How well do first-principles methods describe (C8H6O4)(C4H4N2) (P-1)?

### Volume
| source | value | notes |
|---|---|---|
| r2SCAN+D3(BJ) | 9.23 Å³/atom | calculated |
| r2SCAN+rVV10 | 9.08 Å³/atom | calculated |
| rVV10 | 9.32 Å³/atom | calculated |
| HSE06+D3 | 9.57 Å³/atom | calculated |
| lab | 9.83 Å³/atom | 293 K, diffraction |